Cu5O4(AsO4)2 (P-1): calculated and measured properties

Volume: calculated: DFT-r2SCAN 11.57 Å³/atom | lab: 11.95 Å³/atom (diffraction)